Compound  Space group  System  experiment  Method  Remark  Result
BaS$_{3}$Ta  #194  (10$\bar{1}$0) surface plane, 5.9 Å thick  -  GGA-PBE  -  vacuum work function 2.83 eV
MoW  #74  -  -  GGA-PBEsol  -  density of states N(E) averaged over approximately E$_{F}$ ± 0.2 eV 0.526 states/eV per atom
rutile titanium(IV) oxide  #136  $\mathrm{Hf_{Ti}}$ center, 1/8 substitution  -  GGA-PBE  doubtful  ΔE$_{sub}$ -1.33 eV
zinc silicon diarsenide (ZnSiAs$_{2}$)  #160  $\mathrm{Ag_{Zn}}$ center, 1/7 substitution  -  GGA-PBE  -  cell length a 3.999 angstrom; lattice constant c 19.71 angstrom; mean distance between the dopant and its 4 nearest neighbours 2.507 angstrom; volumetric strain based on volume per atom 0.839 %
Al$_{4}$As$_{2}$InP$_{3}$  #160  -  -  GGA-PBE  -  elastic stiffness c13 36.30 GPa; elastic stiffness c33 142.3 GPa; elastic stiffness c44 35.25 GPa; VRH Poisson's ratio 0.262; estimated Vickers hardness (empirical correlation) 6.066 GPa; longitudinal wave velocity of the polycrystalline aggregate 6.087 km/s
AgAuCu$_{2}$Sn$_{2}$  #107  -  -  SevenNet-0 (machine-learned potential)  -  average volume per atom 18.8 Å³/atom
GeN$_{4}$Si$_{2}$  #6  neutral $\mathrm{V_{N}}$ center (site 3 of 8), 28-atom supercell  -  GGA-PBEsol  -  mean outward relaxation of the nearest neighbours around the defect -0.089 angstrom; max. displacement of host atoms 0.188 angstrom
Al$_{5}$CuNbTi  #123  $\mathrm{Zr_{Nb}}$ center, 1/4 substitution  -  r²SCAN  -  density of states N(E) averaged over approximately E$_{F}$ ± 0.4 eV 0.636 states/eV per atom
CO$_{4}$Si  #20  -  -  PBE+D3  -  bulk elastic modulus 65 GPa
AgBr$_{2}$Cu  #160  (11$\bar{2}$0) surface plane, 4.2 Å thick  -  GGA-PBE  -  mean nearest-neighbor separation 2.451 angstrom; film thickness t from the outermost nuclear positions 2.719 angstrom; min. internuclear distance 2.386 angstrom
CHfNTi  #160  (11$\bar{2}$0) surface plane, 6.3 Å thick  -  r²SCAN  -  γ$_{surf}$ 3.27 J/m²
HfZrGe2O8  I-4  Ga substituting for Ge (site 2 of 2), 1 in 4  -  r²SCAN  -  total magnetization of the cell 1 μB; largest local spin magnetic moment μ$_{spin}$ 0.114 μB
SnGe2Se3  Cm  -  -  GGA-PBEsol  -  theoretical electronic band gap 0.23 eV
SrTiO3  R3m  -  SrTiO3 (Pm-3m): refractive index = 2.41 (visible light); SrTiO3 (cubic perovskite, Pm-3m): electronic permittivity = 5.1 (single crystal, ellipsometry)  GGA-PBEsol  -  average electronic part of the relative permittivity 6.245; long-wavelength refractive index n$_{∞}$ averaged over polarisation directions 2.499
HfSe$_{8}$Ti$_{2}$Zr  #25  -  -  r2SCANh  -  theoretical largest energy gap near the Fermi level 0.719 eV; theoretical energy gap between occupied and unoccupied states 0.719 eV
VPBr  P63mc  -  -  PBE+D3(BJ)  -  largest local spin magnetic moment μ$_{spin}$ 0.316 μB
TaSbNbVO10  Pm  -  -  revPBE  doubtful: it includes the strain energy of another functional's geometry  Ta$_{2}$NbVO$_{10}$–Sb$_{2}$NbVO$_{10}$ mixing energy (Pm endmembers as reference) 3.020 meV atom⁻¹
BaMnAu2  P4/mmm  (110) surface, 4.9 Å film  -  RPBE  -  density of states N(E) averaged over approximately E$_{F}$ ± 0.2 eV 0.507 states/eV per atom; spin polarisation in the vicinity of the Fermi level -28.92 %; largest local spin magnetic moment μ$_{spin}$ 4.117 μB
zircon (ZrSiO$_{4}$)  -  (110) surface plane, 4.7 Å thick  bulk ZrSiO4 (I41/amd): band gap = 7.1 eV (estimate from synchrotron-excited luminescence spectra)  HSE06@PBE  -  theoretical electronic band gap 5.94 eV
As$_{2}$In$_{5}$P$_{3}$  #44  (100) surface plane, 8.6 Å thick  As2In5P3 (alloy, F-43m): band gap = 0.93 eV (film, 4 K, photoluminescence)  GGA-PBE  -  theoretical electronic band gap 1.05 eV
InPdSn$_{2}$  #164  (11$\bar{2}$0) surface plane, 4.5 Å thick  -  GGA-PBE  -  density of states N(E) averaged over approximately E$_{F}$ ± 0.2 eV 0.519 states/eV per atom
PtNiGe2  Pmn21  (100) surface, 7.2 Å film  -  WC  doubtful: it includes the strain energy of another functional's geometry  γ$_{surf}$ 1.49 J/m²
TaVTe5Se3  P1  -  -  PET-OMat-S (machine-learned potential)  -  bulk elastic modulus 38 GPa
CoGeRuZn  #216  -  -  GGA-PBEsol  doubtful  density of states N(E) averaged over approximately E$_{F}$ ± 0.2 eV 0.398 states/eV per atom